Crystal	Space group	System	Method	Remark	Result	measured
tetragonal O6PtSr2Te	I4/m	-	SevenNet-l3i5 (machine-learned potential)	-	volume 14 Å³ per atom	-
hexagonal MoN6Zr5	P-6m2	-	optB88-vdW	doubtful: it includes the strain energy of another functional's geometry	E_form -1.7 eV/atom	-
trigonal Ge2PbSi	P3m1	on the lattice of SnSiGe2	PBE	-	density of electronic states g(E) within roughly 0.2 eV on either side of the Fermi level 0.138 states/eV per atom	-
monoclinic HgPSe3	C2/m	-	vdW-DF-cx	-	E_form -0.2 eV/atom	-
trigonal ReS4V	P-3m1	at 0.5 GPa	vdW-DF-cx	-	theoretical bandgap 0.0 eV	-
perovskite KTO	-	+1.6% biaxial strain in the (111) plane	MACE-MPA-0 (machine-learned potential)	-	lowest zone-centre optic mode frequency (negative when imaginary) -116.2 cm^-1	-
monoclinic N3NbTaTi	C2	-	LDA	-	density of electronic states g(E) within roughly 0.4 eV on either side of the Fermi level 0.410 states/eV per atom	-
Mg2EuYNi8	R3m	-	PBE+U	-	largest on-site spin moment 6.670 μB	-
monoclinic N4Nb3Ta	Pm	-1% uniaxial strain along [010]	PBE	-	volume 13 Å³ per atom	-
ZrMoN2	P-6m2	-	PBE	-	density of electronic states g(E) within roughly 0.2 eV on either side of the Fermi level 0.256 states/eV per atom; mean carrier speed at the Fermi energy 2.214 10⁵ m/s	-
monoclinic dilead molybdate	C2/m	+1% uniaxial strain along [100]	PBEsol	-	ΔE vs. the undeformed cell 0.185 meV atom⁻¹; longitudinal stress in uniaxial tension (+) or compression (−) 0.540 GPa	-
SbInSeTe2	-	sheet	LDA	doubtful	ionization energy 5.0 eV	-
hexagonal boron nitride	P-6m2	+3% biaxial strain in the (0001) plane, other dimensions held	GW (G0W0@PBE)	-	theoretical smallest direct gap 5.590 eV	BN (hexagonal (layered), P63/mmc): smallest direct gap 6.42 eV (film, 300 K, photocurrent excitation spectroscopy)
trigonal AuBi6Ga3In2	P3m1	-	PBE	-	theoretical bandgap 0.0 eV	-
cubic triniobium tin	Pm-3m	-1.5% biaxial strain in the (111) plane, other dimensions held	PBEsol	-	density of electronic states g(E) within roughly 0.2 eV on either side of the Fermi level 0.992 states/eV per atom	-
Sn2SSe	Pmn21	+3% biaxial strain in the (010) plane	LDA	-	electron effective mass m* 0.23 m₀	-